{"formula": "ordered Ga0.5Al1.5O3", "sg": "R3, no. 146", "case": "Si replacing Al (site 3 of 3), 1-in-12 replacement", "experimental value": "Ga0.5Al1.5O3 (alloy, R-3c): band gap 7.88 eV (film, XPS energy-loss onset)", "xc": "DFT (LDA)", "calculated maximum bandgap in the neighbourhood of the Fermi energy [eV]": 4.609, "calculated energy separation between the highest filled and lowest empty states [eV]": 0.000}
{"formula": "titanium orthosilicate", "sg": "C2, no. 5", "case": "N replacing O (site 5 of 5), 4.17% N substitution", "xc": "DFT-PBEsol", "cell spin magnetic moment [μB]": 1, "maximum local spin moment [μB]": 0.494}
{"formula": "2H-tungsten disulphide", "case": "2D sheet, 4-layer stack", "experimental value": "WS2 (R3m): ionisation energy 5.74 eV (film, 1 layer)", "xc": "rev-vdW-DF2", "E_vac − E_VBM [eV]": 5.38}
{"formula": "ordered Al0.5In0.5As0.25Sb0.75", "sg": "Cmm2, no. 35", "xc": "DFT-r2SCAN", "remark": "doubtful: it includes the strain energy of another functional's geometry", "Al4AsSb3–In4AsSb3 mixing energy (P-43m endmembers as reference) [meV/atom]": 9.137}
{"formula": "niobium tungsten silicide NbWSi4", "sg": "C2/m, no. 12", "case": "(100) surface, 4.0 Å thick layer", "xc": "DFT-PBE", "⟨dNN⟩ [Å]": 2.534, "vertical distance between the film's topmost and bottommost nuclei [Å]": 2.491, "minimum nearest-neighbour distance [Å]": 2.491}
{"formula": "AlIn2AsSb2", "sg": "P3m1, no. 156", "case": "S replacing Sb (next to 1 Al and 3 In), 1-in-8 replacement", "xc": "DFT-r2SCAN", "DOS within ~0.4 eV of EF [states/eV per atom]": 0.135}
{"formula": "ordered Hf0.5Zr0.5C", "sg": "R-3m, no. 166", "case": "neutral Hf monovacancy, 28 atoms per supercell, pure elements as reference", "xc": "DFT-PBEsol", "formation enthalpy [eV]": 9.71}
{"formula": "ordered Cd0.8Zn0.2Se", "sg": "Cm, no. 8", "xc": "DFT-PBEsol", "conduction-band effective mass [m₀]": 0.06}
{"formula": "TaNbN2", "sg": "Imm2", "case": "(010) surface, 8.6 Å film", "xc": "PET-OMat-S (machine-learned potential)", "surface energy σ [J/m²]": 2.87}
{"formula": "titanium palladium aluminum arsenide TiPdAlAs", "sg": "Pmn21, no. 31", "case": "(100) surface, 3.6 Å thick layer", "xc": "DFT-PBE", "⟨dNN⟩ [Å]": 2.436, "vertical distance between the film's topmost and bottommost nuclei [Å]": 1.940, "minimum nearest-neighbour distance [Å]": 2.429}
{"formula": "lanthanum oxyselenide", "sg": "P-3m1, no. 164", "case": "neutral La monovacancy, 30 atoms per supercell, pure elements as reference", "xc": "DFT (LDA)", "remark": "doubtful: it includes the strain energy of another functional's geometry", "formation enthalpy [eV]": 11.36}
{"formula": "4H diamond (carbon)", "sg": "P63/mmc, no. 194", "case": "(0001) surface, d_slab = 8.3 Å, hydrogen termination", "xc": "HSEsol", "E_vac − E_VBM [eV]": 4.17}
{"formula": "yttrium indium nitride YIn2N3", "sg": "Immm, no. 71", "case": "(010) surface, 7.2 Å thick layer", "xc": "PBE0@PBE", "calculated electronic band gap [eV]": 1.93}
{"formula": "ordered InAl0.5Ga0.5O3", "sg": "Cm, no. 8", "case": "neutral Ga-on-In antisite (site 1 of 2), 30 atoms per supercell", "xc": "HSE06@PBE", "calculated maximum bandgap in the neighbourhood of the Fermi energy [eV]": 3.687, "calculated energy separation between the highest filled and lowest empty states [eV]": 3.687}
{"formula": "hafnium tantalum niobium carbide HfTa2NbC4", "sg": "Cmmm, no. 65", "xc": "DFT-r2SCAN", "unit cell dimension a [Å]": 6.376, "b lattice parameter [Å]": 9.017, "c-axis lattice parameter [Å]": 3.184}
{"formula": "rock-salt germanium carbide", "xc": "DFT-PBE", "K0 [GPa]": 176}